| Compound | Symmetry | Case | Theory | Result | measured |
|---|---|---|---|---|---|
| Mg2(SO4)(TeO3) | P1 | - | r2SCAN meta-GGA | magnetic moment 0.00 μB per atom | - |
| CSY₂ | R3̄m, rhombohedral | - | r2SCAN meta-GGA | calculated band gap 0.12 eV | - |
| vanadium nickel hydride (VNiH₃) | Cmcm, orthorhombic | NM calculation | r2SCAN meta-GGA | volume 6.5 Å³ per atom | - |
| sodium gold niobium oxide (Na₃AuNb₂O₄) | R3̄m, rhombohedral | - | r2SCAN meta-GGA | formation energy -1.99 eV per atom | - |
| As₂CrO₇ | P1̄, triclinic | - | r2SCAN+U | density 3.95 g/cm³ | - |
| CoNiGa2 | P4/mmm | - | r2SCAN meta-GGA | density 9.02 g/cm³; energy above competing phases 44 meV/atom; cohesive energy 4.03 eV/atom; states at Fermi level 0.40 per eV per atom | - |
| Cr-Ga compound Cr₅Ga | C2/m, monoclinic | - | HSE06+D3 | magnetic moment 0.00 μB per atom | - |
| tantalum osmium antimonide (TaOsSb) | F4̄3m, cubic | species: O2 | r2SCAN meta-GGA | energy given off on taking up O2 7.90 eV per molecule; mass that the first step takes up as O2 8.1 % | - |
| LiBH4 | Ama2 | - | HSE06 hybrid DFT | calculated least direct gap 7.54 eV | - |
| La-Pr-Au compound La₃Pr₂Au₄ | P6₃/mcm, hexagonal | - | r2SCAN meta-GGA | bulk modulus 57 GPa | - |
| BrIrTe | P3m1, trigonal | - | r2SCAN+rVV10 | exfoliation energy 18.5 meV/Å² | - |
| LiBO2 | P41212 | - | r2SCAN meta-GGA | volume 7.2 Å³ per atom | LiBO2 (P21/c): volume = 9.26 Å³/atom (diffraction) |
| NaGdRe₄O₁₆·4H₂O | P4̄n2, tetragonal | - | r2SCAN+rVV10 | density 4.88 g/cm³; energy above competing phases 3 meV/atom; cohesive energy 5.06 eV/atom | - |
| FMnO | P4₁2₁2, tetragonal | transition: Néel | r2SCAN+rVV10 fit to orders | mean-field Néel temperature by the fit to orders 81 K; Curie-Weiss temperature by the fit to orders 45 K; magnon bandwidth by the fit to orders 20 meV; magnon speed by the fit to orders 1.9 km/s | - |
| BaClSb | P2₁/m, monoclinic | NM calculation | HSEsol | volume 30.7 Å³ per atom | - |
| VI2 | Pnma | - | PBE+D3 | formation energy -0.38 eV per atom | VI2 (P-3m1): formation enthalpy = -60.1 kcal/mol (298 K) |